| formula | space group | system | experimental value | theory | result |
|---|---|---|---|---|---|
| Hf2 Pt1 Se6 | P-3m1 | temperature: 300 | - | Boltzmann equation in PET-OMAD (on a structure that the potential relaxed and DFT didn't) | mean lattice thermal conductivity at 300 K by the Boltzmann equation in a learned potential 10.10 W/(m K); mean lattice thermal conductivity with one isotope of each element at 300 K by the Boltzmann equation in a learned potential 10.40 W/(m K); mean width of the phonons, as a share of their frequency, at 300 K by the Boltzmann equation in a learned potential 1.8 %; free path beyond which half of the heat is carried at 300 K by the Boltzmann equation in a learned potential 63.0 nm |
| Mg3 N4 W1 | P-43m | temperature: 300 | - | Boltzmann equation in PET-MAD, on a structure that the potential relaxed and DFT didn't | mean lattice thermal conductivity at 300 K by the Boltzmann equation in a learned potential 45.75 W/(m K); lattice thermal conductivity in its best direction at 300 K by the Boltzmann equation in a learned potential 45.75 W/(m K); lattice thermal conductivity in its worst direction at 300 K by the Boltzmann equation in a learned potential 45.75 W/(m K); ratio of the best direction's lattice thermal conductivity to the worst's at 300 K by the Boltzmann equation in a learned potential 1.00; mean lattice thermal conductivity with one isotope of each element at 300 K by the Boltzmann equation in a learned potential 48.14 W/(m K); mean width of the phonons, as a share of their frequency, at 300 K by the Boltzmann equation in a learned potential 0.5 % |
| C2 In1 O6 Rb1 | R-3 | temperature: 300 | - | Boltzmann equation in PET-MAD, on a structure that the potential relaxed and DFT didn't | mean lattice thermal conductivity at 300 K by the Boltzmann equation in a learned potential 1.75 W/(m K); lattice thermal conductivity in its best direction at 300 K by the Boltzmann equation in a learned potential 2.10 W/(m K); lattice thermal conductivity in its worst direction at 300 K by the Boltzmann equation in a learned potential 1.04 W/(m K); ratio of the best direction's lattice thermal conductivity to the worst's at 300 K by the Boltzmann equation in a learned potential 2.01; mean lattice thermal conductivity with one isotope of each element at 300 K by the Boltzmann equation in a learned potential 1.77 W/(m K); mean width of the phonons, as a share of their frequency, at 300 K by the Boltzmann equation in a learned potential 4.6 % |
| Cd1 Na1 Sb1 | Pnma | temperature: 300 | - | Boltzmann equation in PET-MAD, on a structure that the potential relaxed and DFT didn't | mean lattice thermal conductivity at 300 K by the Boltzmann equation in a learned potential 0.98 W/(m K); lattice thermal conductivity in its best direction at 300 K by the Boltzmann equation in a learned potential 1.25 W/(m K); lattice thermal conductivity in its worst direction at 300 K by the Boltzmann equation in a learned potential 0.69 W/(m K); ratio of the best direction's lattice thermal conductivity to the worst's at 300 K by the Boltzmann equation in a learned potential 1.80; mean lattice thermal conductivity with one isotope of each element at 300 K by the Boltzmann equation in a learned potential 0.98 W/(m K); mean width of the phonons, as a share of their frequency, at 300 K by the Boltzmann equation in a learned potential 4.8 % |
| SrAs | P-62m | temperature: 300, grain: 50 | - | Boltzmann equation in PET-MAD, on a structure that the potential relaxed and DFT didn't | mean lattice thermal conductivity at 300 K by the Boltzmann equation in a learned potential 3.43 W/(m K); lattice thermal conductivity in its best direction at 300 K by the Boltzmann equation in a learned potential 3.56 W/(m K); lattice thermal conductivity in its worst direction at 300 K by the Boltzmann equation in a learned potential 3.36 W/(m K); ratio of the best direction's lattice thermal conductivity to the worst's at 300 K by the Boltzmann equation in a learned potential 1.06; mean lattice thermal conductivity with one isotope of each element at 300 K by the Boltzmann equation in a learned potential 3.44 W/(m K); mean width of the phonons, as a share of their frequency, at 300 K by the Boltzmann equation in a learned potential 1.3 % |
| As3 Ca2 Cu1 Ga2 | P-6m2 | temperature: 300 | - | Boltzmann equation in PET-MAD, on a structure that the potential relaxed and DFT didn't | mean lattice thermal conductivity at 300 K by the Boltzmann equation in a learned potential 4.51 W/(m K); lattice thermal conductivity in its best direction at 300 K by the Boltzmann equation in a learned potential 5.23 W/(m K); lattice thermal conductivity in its worst direction at 300 K by the Boltzmann equation in a learned potential 3.08 W/(m K); ratio of the best direction's lattice thermal conductivity to the worst's at 300 K by the Boltzmann equation in a learned potential 1.70; mean lattice thermal conductivity with one isotope of each element at 300 K by the Boltzmann equation in a learned potential 4.56 W/(m K); mean width of the phonons, as a share of their frequency, at 300 K by the Boltzmann equation in a learned potential 1.2 % |
| Ba2 Be1 N2 | I4/mmm | temperature: 300 | - | Boltzmann equation in PET-MAD, on a structure that the potential relaxed and DFT didn't | mean lattice thermal conductivity at 300 K by the Boltzmann equation in a learned potential 3.14 W/(m K); lattice thermal conductivity in its best direction at 300 K by the Boltzmann equation in a learned potential 3.16 W/(m K); lattice thermal conductivity in its worst direction at 300 K by the Boltzmann equation in a learned potential 3.11 W/(m K); ratio of the best direction's lattice thermal conductivity to the worst's at 300 K by the Boltzmann equation in a learned potential 1.01; mean lattice thermal conductivity with one isotope of each element at 300 K by the Boltzmann equation in a learned potential 3.15 W/(m K); mean width of the phonons, as a share of their frequency, at 300 K by the Boltzmann equation in a learned potential 5.1 % |
| Ag1 In5 Te8 | P-42m | temperature: 300 | thermal conductivity = 1.08 W/(m K) (polycrystal, 295 K, laser flash) | Boltzmann equation in PET-MAD, on a structure that the potential relaxed and DFT didn't | mean lattice thermal conductivity at 300 K by the Boltzmann equation in a learned potential 1.97 W/(m K); lattice thermal conductivity in its best direction at 300 K by the Boltzmann equation in a learned potential 2.25 W/(m K); lattice thermal conductivity in its worst direction at 300 K by the Boltzmann equation in a learned potential 1.40 W/(m K); ratio of the best direction's lattice thermal conductivity to the worst's at 300 K by the Boltzmann equation in a learned potential 1.61; mean lattice thermal conductivity with one isotope of each element at 300 K by the Boltzmann equation in a learned potential 1.98 W/(m K); mean width of the phonons, as a share of their frequency, at 300 K by the Boltzmann equation in a learned potential 1.6 % |
| Co1 O4 Ta1 | P2/c | temperature: 300 | - | Boltzmann equation in PET-OMat (on a structure that the potential relaxed and DFT didn't) | mean lattice thermal conductivity at 300 K by the Boltzmann equation in a learned potential 9.70 W/(m K); lattice thermal conductivity in its best direction at 300 K by the Boltzmann equation in a learned potential 12.10 W/(m K); lattice thermal conductivity in its worst direction at 300 K by the Boltzmann equation in a learned potential 7.20 W/(m K); ratio of the best direction's lattice thermal conductivity to the worst's at 300 K by the Boltzmann equation in a learned potential 1.69; mean lattice thermal conductivity with one isotope of each element at 300 K by the Boltzmann equation in a learned potential 9.80 W/(m K); mean width of the phonons, as a share of their frequency, at 300 K by the Boltzmann equation in a learned potential 1.5 % |
| As1 Ge1 S2 Sc1 | Pmn21 | temperature: 300 | - | Boltzmann equation in PET-OMAD (on a structure that the potential relaxed and DFT didn't) | mean lattice thermal conductivity at 300 K by the Boltzmann equation in a learned potential 5.90 W/(m K); lattice thermal conductivity in its best direction at 300 K by the Boltzmann equation in a learned potential 9.70 W/(m K); lattice thermal conductivity in its worst direction at 300 K by the Boltzmann equation in a learned potential 2.60 W/(m K); ratio of the best direction's lattice thermal conductivity to the worst's at 300 K by the Boltzmann equation in a learned potential 3.73; mean lattice thermal conductivity with one isotope of each element at 300 K by the Boltzmann equation in a learned potential 6.00 W/(m K); mean width of the phonons, as a share of their frequency, at 300 K by the Boltzmann equation in a learned potential 1.2 % |
| Cs1 Sb2 Zn2 | C2/m | temperature: 300 | - | Boltzmann equation in PET-MAD, on a structure that the potential relaxed and DFT didn't | mean lattice thermal conductivity at 300 K by the Boltzmann equation in a learned potential 0.67 W/(m K); lattice thermal conductivity in its best direction at 300 K by the Boltzmann equation in a learned potential 1.29 W/(m K); lattice thermal conductivity in its worst direction at 300 K by the Boltzmann equation in a learned potential 0.29 W/(m K); ratio of the best direction's lattice thermal conductivity to the worst's at 300 K by the Boltzmann equation in a learned potential 4.50; mean lattice thermal conductivity with one isotope of each element at 300 K by the Boltzmann equation in a learned potential 0.68 W/(m K); mean width of the phonons, as a share of their frequency, at 300 K by the Boltzmann equation in a learned potential 4.8 % |
| K5 Sb3 | Cmcm | temperature: 300 | - | Boltzmann equation in PET-MAD, on a structure that the potential relaxed and DFT didn't | mean lattice thermal conductivity at 300 K by the Boltzmann equation in a learned potential 0.62 W/(m K); lattice thermal conductivity in its best direction at 300 K by the Boltzmann equation in a learned potential 0.84 W/(m K); lattice thermal conductivity in its worst direction at 300 K by the Boltzmann equation in a learned potential 0.42 W/(m K); ratio of the best direction's lattice thermal conductivity to the worst's at 300 K by the Boltzmann equation in a learned potential 2.01; mean lattice thermal conductivity with one isotope of each element at 300 K by the Boltzmann equation in a learned potential 0.62 W/(m K); mean width of the phonons, as a share of their frequency, at 300 K by the Boltzmann equation in a learned potential 4.6 % |
| Ag2 As2 O8 Th5 | I4/mmm | temperature: 300 | - | Boltzmann equation in PET-MAD, on a structure that the potential relaxed and DFT didn't | mean lattice thermal conductivity at 300 K by the Boltzmann equation in a learned potential 3.96 W/(m K); mean lattice thermal conductivity with one isotope of each element at 300 K by the Boltzmann equation in a learned potential 3.96 W/(m K); mean width of the phonons, as a share of their frequency, at 300 K by the Boltzmann equation in a learned potential 2.5 %; share of the lattice thermal conductivity that is tunnelling between modes at 300 K by the Boltzmann equation in a learned potential 9 %; share of the heat-carrying phonons' scattering that is by four-phonon collisions at 300 K by the Boltzmann equation in a learned potential 7 %; free path beyond which half of the heat is carried at 300 K by the Boltzmann equation in a learned potential 6.6 nm |
| B1 K1 S4 Si1 | I222 | temperature: 300 | - | Boltzmann equation in PET-MAD, on a structure that the potential relaxed and DFT didn't | mean lattice thermal conductivity at 300 K by the Boltzmann equation in a learned potential 3.85 W/(m K); lattice thermal conductivity in its best direction at 300 K by the Boltzmann equation in a learned potential 9.87 W/(m K); lattice thermal conductivity in its worst direction at 300 K by the Boltzmann equation in a learned potential 0.79 W/(m K); ratio of the best direction's lattice thermal conductivity to the worst's at 300 K by the Boltzmann equation in a learned potential 12.46; mean lattice thermal conductivity with one isotope of each element at 300 K by the Boltzmann equation in a learned potential 3.98 W/(m K); mean width of the phonons, as a share of their frequency, at 300 K by the Boltzmann equation in a learned potential 3.0 % |
| Pt1 Se4 Zr1 | P-3m1 | temperature: 300 | - | Boltzmann equation in PET-MAD, on a structure that the potential relaxed and DFT didn't | mean lattice thermal conductivity at 300 K by the Boltzmann equation in a learned potential 17.25 W/(m K); lattice thermal conductivity in its best direction at 300 K by the Boltzmann equation in a learned potential 25.53 W/(m K); lattice thermal conductivity in its worst direction at 300 K by the Boltzmann equation in a learned potential 0.69 W/(m K); ratio of the best direction's lattice thermal conductivity to the worst's at 300 K by the Boltzmann equation in a learned potential 37.23; mean lattice thermal conductivity with one isotope of each element at 300 K by the Boltzmann equation in a learned potential 17.73 W/(m K); mean width of the phonons, as a share of their frequency, at 300 K by the Boltzmann equation in a learned potential 1.1 % |
| La1 O6 Sb1 Sr2 | P21/c | temperature: 300 | - | Boltzmann equation in PET-MAD, on a structure that the potential relaxed and DFT didn't | mean lattice thermal conductivity at 300 K by the Boltzmann equation in a learned potential 2.05 W/(m K); lattice thermal conductivity in its best direction at 300 K by the Boltzmann equation in a learned potential 2.33 W/(m K); lattice thermal conductivity in its worst direction at 300 K by the Boltzmann equation in a learned potential 1.79 W/(m K); ratio of the best direction's lattice thermal conductivity to the worst's at 300 K by the Boltzmann equation in a learned potential 1.30; mean lattice thermal conductivity with one isotope of each element at 300 K by the Boltzmann equation in a learned potential 2.05 W/(m K); mean width of the phonons, as a share of their frequency, at 300 K by the Boltzmann equation in a learned potential 3.4 % |
| ytterbium(II) bromide | Pbcn | temperature: 300 | - | Boltzmann equation in PET-OMat, on a structure that the potential relaxed and DFT didn't | mean lattice thermal conductivity at 300 K by the Boltzmann equation in a learned potential 0.35 W/(m K); lattice thermal conductivity in its best direction at 300 K by the Boltzmann equation in a learned potential 0.43 W/(m K); lattice thermal conductivity in its worst direction at 300 K by the Boltzmann equation in a learned potential 0.26 W/(m K); ratio of the best direction's lattice thermal conductivity to the worst's at 300 K by the Boltzmann equation in a learned potential 1.70; mean lattice thermal conductivity with one isotope of each element at 300 K by the Boltzmann equation in a learned potential 0.36 W/(m K); mean width of the phonons, as a share of their frequency, at 300 K by the Boltzmann equation in a learned potential 7.2 % |
| LaZnSbO | P4/nmm | temperature: 300 | - | Boltzmann equation in PET-MAD (on a structure that the potential relaxed and DFT didn't) | mean lattice thermal conductivity at 300 K by the Boltzmann equation in a learned potential 2.80 W/(m K); lattice thermal conductivity in its best direction at 300 K by the Boltzmann equation in a learned potential 3.70 W/(m K); lattice thermal conductivity in its worst direction at 300 K by the Boltzmann equation in a learned potential 1.20 W/(m K); ratio of the best direction's lattice thermal conductivity to the worst's at 300 K by the Boltzmann equation in a learned potential 3.15; mean lattice thermal conductivity with one isotope of each element at 300 K by the Boltzmann equation in a learned potential 2.80 W/(m K); mean width of the phonons, as a share of their frequency, at 300 K by the Boltzmann equation in a learned potential 2.8 % |
| CeTh2O4Se2 | I4/mmm | temperature: 300 | - | Boltzmann equation in PET-OMat (on a structure that the potential relaxed and DFT didn't) | mean lattice thermal conductivity at 300 K by the Boltzmann equation in a learned potential 5.80 W/(m K); lattice thermal conductivity in its best direction at 300 K by the Boltzmann equation in a learned potential 7.70 W/(m K); lattice thermal conductivity in its worst direction at 300 K by the Boltzmann equation in a learned potential 2.10 W/(m K); ratio of the best direction's lattice thermal conductivity to the worst's at 300 K by the Boltzmann equation in a learned potential 3.68; mean lattice thermal conductivity with one isotope of each element at 300 K by the Boltzmann equation in a learned potential 5.90 W/(m K); mean width of the phonons, as a share of their frequency, at 300 K by the Boltzmann equation in a learned potential 1.9 % |
| O4 Rb4 Th1 | C2/m | temperature: 300 | - | Boltzmann equation in PET-OMat, on a structure that the potential relaxed and DFT didn't | mean lattice thermal conductivity at 300 K by the Boltzmann equation in a learned potential 1.59 W/(m K); lattice thermal conductivity in its best direction at 300 K by the Boltzmann equation in a learned potential 2.81 W/(m K); lattice thermal conductivity in its worst direction at 300 K by the Boltzmann equation in a learned potential 0.81 W/(m K); ratio of the best direction's lattice thermal conductivity to the worst's at 300 K by the Boltzmann equation in a learned potential 3.49; mean lattice thermal conductivity with one isotope of each element at 300 K by the Boltzmann equation in a learned potential 1.59 W/(m K); mean width of the phonons, as a share of their frequency, at 300 K by the Boltzmann equation in a learned potential 4.7 % |
| Cd2 Se7 Sr5 | C2/m | temperature: 300 | - | Boltzmann equation in PET-MAD, on a structure that the potential relaxed and DFT didn't | mean lattice thermal conductivity at 300 K by the Boltzmann equation in a learned potential 1.09 W/(m K); lattice thermal conductivity in its best direction at 300 K by the Boltzmann equation in a learned potential 1.14 W/(m K); lattice thermal conductivity in its worst direction at 300 K by the Boltzmann equation in a learned potential 1.01 W/(m K); ratio of the best direction's lattice thermal conductivity to the worst's at 300 K by the Boltzmann equation in a learned potential 1.13; mean lattice thermal conductivity with one isotope of each element at 300 K by the Boltzmann equation in a learned potential 1.09 W/(m K); mean width of the phonons, as a share of their frequency, at 300 K by the Boltzmann equation in a learned potential 5.4 % |
| MgB8O6 | C2/m | temperature: 300 | - | Boltzmann equation in PET-MAD, on a structure that the potential relaxed and DFT didn't | mean lattice thermal conductivity at 300 K by the Boltzmann equation in a learned potential 26.30 W/(m K); lattice thermal conductivity in its best direction at 300 K by the Boltzmann equation in a learned potential 33.51 W/(m K); lattice thermal conductivity in its worst direction at 300 K by the Boltzmann equation in a learned potential 13.51 W/(m K); ratio of the best direction's lattice thermal conductivity to the worst's at 300 K by the Boltzmann equation in a learned potential 2.48; mean lattice thermal conductivity with one isotope of each element at 300 K by the Boltzmann equation in a learned potential 27.67 W/(m K); mean width of the phonons, as a share of their frequency, at 300 K by the Boltzmann equation in a learned potential 0.7 % |
| Be1 Pt1 Se2 | P42/mmc | temperature: 300 | - | Boltzmann equation in PET-MAD, on a structure that the potential relaxed and DFT didn't | mean lattice thermal conductivity at 300 K by the Boltzmann equation in a learned potential 32.61 W/(m K); lattice thermal conductivity in its best direction at 300 K by the Boltzmann equation in a learned potential 40.44 W/(m K); lattice thermal conductivity in its worst direction at 300 K by the Boltzmann equation in a learned potential 16.95 W/(m K); ratio of the best direction's lattice thermal conductivity to the worst's at 300 K by the Boltzmann equation in a learned potential 2.39; mean lattice thermal conductivity with one isotope of each element at 300 K by the Boltzmann equation in a learned potential 34.79 W/(m K); mean width of the phonons, as a share of their frequency, at 300 K by the Boltzmann equation in a learned potential 0.3 % |
| half-Heusler LiCdAs | F-43m | temperature: 300, grain: 50 | - | Boltzmann equation in PET-MAD (on a structure that the potential relaxed and DFT didn't) | mean lattice thermal conductivity at 300 K by the Boltzmann equation in a learned potential 6.70 W/(m K); lattice thermal conductivity in its best direction at 300 K by the Boltzmann equation in a learned potential 6.70 W/(m K); lattice thermal conductivity in its worst direction at 300 K by the Boltzmann equation in a learned potential 6.70 W/(m K); ratio of the best direction's lattice thermal conductivity to the worst's at 300 K by the Boltzmann equation in a learned potential 1.00; mean lattice thermal conductivity with one isotope of each element at 300 K by the Boltzmann equation in a learned potential 7.00 W/(m K); mean width of the phonons, as a share of their frequency, at 300 K by the Boltzmann equation in a learned potential 2.2 % |